Computed values

At the rev-vdW-DF2 level, STa6Te3 (space group Amm2, #38) (at 2 GPa) shows a calculated band gap of 0.00 eV. At the PBEsol level, AgClRaS (space group P4/nmm, #129) shows a volume per atom of 25.4 Å³/atom. At the PBEsol level, FeNi3 (space group P4/mmm, #123) (remark: not the ground state) shows a volume per atom of 10.6 Å³/atom. Experiment gives FeNi3 (Pm-3m) a volume of 11.14 Å³/atom (diffraction). According to r²SCAN, Pb2Te3Zn (space group Immm, #71) has a mass density of 7.682 g/cm^3, a nearest-neighbor distance averaged over all atoms of 3.010 Å, a unit-cell edge length a of 4.339 Å, a b-axis length of 6.431 Å, a unit-cell parameter c of 13.36 Å and a mean Pb-site bond distance (CN = 6) of 3.233 Å.